Computed values

formula & symmetry & system & method & remark & highest-frequency Γ mode without LO–TO splitting [cm⁻¹] & experiment \\
\hline
VCu3 & I4/mmm & on the lattice of VNi3 & r²SCAN & without LO-TO splitting & 336 & - \\
Nb2TiC3 & Immm & - & PET-MAD-S 1.6 (machine-learned potential) & without LO-TO splitting & 638 & - \\
RaAuSeF & P4/nmm & on the lattice of RaAuSF & r²SCAN & without LO-TO splitting & 270 & - \\
LaCuS2 & Pmma & - & r²SCAN & without LO-TO splitting & 394 & - \\
Ga5P2As2Sb & I-4m2 & - & PET-OMAD-S (machine-learned potential) & without LO-TO splitting & 341 & - \\
CdHgZn3S5 & R3m & - & HSE & without LO-TO splitting & 338 & - \\
HfPtSi & Imm2 & - & GGA-PBEsol & without LO-TO splitting & 403 & - \\
ceria (CeO2) & Fm-3m & +1.5% biaxial strain in the (111) plane, other dimensions held & HSE & without LO-TO splitting & 431 & unstrained CeO2 (fluorite, Fm-3m): highest zone-centre phonon 465 cm⁻¹ \\
SrO2 & Cmcm & on the lattice of CaO2 & MACE-MPA-0+D3(BJ) (machine-learned potential) & without LO-TO splitting & 886 & unstrained SrO2 (I4/mmm): highest zone-centre phonon 865 cm⁻¹ (powder, Raman) \\
C15 TaV2 & Fd-3m & +1.6% biaxial strain in the (111) plane & HISS & without LO-TO splitting & 305 & - \\
Y2W2Se9 & P-1 & - & GGA-PBEsol & without LO-TO splitting & 303 & - \\
AlInGa2N2As2 & Pm & +1.5% biaxial strain in the (001) plane & GGA-PBEsol & without LO-TO splitting & 569 & - \\
In2STe2 & Imm2 & - & PET-OMAD-S (machine-learned potential) & without LO-TO splitting & 317 & - \\
Ca2MgAsSb & Cmc21 & - & GGA-PBEsol & without LO-TO splitting & 279 & - \\
OsPd5 & Cmmm & - & GGA-PBEsol & without LO-TO splitting & 231 & - \\
ScSbNi2O6 & R3 & -1.5% biaxial strain in the (11-20) plane, other dimensions held & r²SCAN & not the ground state; without LO-TO splitting & 729 & unstrained ScSbNi2O6 (R3): highest zone-centre phonon 723 cm⁻¹ (polycrystal, unpolarised Raman) \\
Pb2SnSTe2 & P3m1 & at 6 GPa & CHGNet 0.3.0 (machine-learned potential) & without LO-TO splitting & 139 & - \\
CdHg2ZnTe4 & P-4m2 & +1% biaxial strain in the (110) plane & HSE & without LO-TO splitting & 173 & - \\
orthorhombic SiS2 & - & -1.5% uniaxial strain along [100] & rev-vdW-DF2 & without LO-TO splitting & 600 & unstrained SiS2 (bulk chain structure of edge-sharing tetrahedra, Ibam): highest zone-centre phonon 630 cm⁻¹ (Raman) \\
tungstenite (WS2) & P6_3/mmc & +3.38% shear strain between [11-20] and [0001] & GFN1-xTB (tight binding) & doubtful: it relaxed to a cell whose proportions differ from the given one's by over 8%; without LO-TO splitting & 450 & WS2 (P63/mmc): highest zone-centre phonon 438 cm⁻¹ (at 300 K, by infrared reflectance, on a pressed pellet) \\
Na2PtI6 & R-3 & -3% uniaxial strain along [11-20] & rVV10 & without LO-TO splitting & 165 & - \\
Nb2AuC & R3m & - & PET-OMAD-S (machine-learned potential) & without LO-TO splitting & 649 & - \\
HfTiRuZn & I4/mmm & - & HISS & without LO-TO splitting & 264 & - \\
Co3Ni & Pm-3m & at 4.5 GPa & PET-OMat-S (machine-learned potential) & without LO-TO splitting & 269 & - \\
BaPt3Ni2 & P6/mmm & - & MACE-MPA-0 (machine-learned potential) & without LO-TO splitting & 229 & - \\
Ca2Ge2PAs3 & C2 & - & r²SCAN & without LO-TO splitting & 383 & - \\
In2Ga2AlAs5 & Imm2 & - & GFN1-xTB (tight binding) & without LO-TO splitting & 372 & - \\
Cd3Zn3S2Te4 & P3m1 & +2.25% shear strain between [1-100] and [0001] & Stillinger-Weber (force field) & without LO-TO splitting & 390 & - \\
Sb2Al3P5 & I-4m2 & at 3 GPa & HISS & without LO-TO splitting & 493 & - \\
Ni2Ga2Sn & P-3m1 & -1.5% biaxial strain in the (0001) plane & HSE03 & without LO-TO splitting & 252 & - \\
NiAg8 & I4/mmm & - & r²SCAN & without LO-TO splitting & 166 & - \\
LiSn2I5 & C2 & - & HSE & without LO-TO splitting & 233 & - \\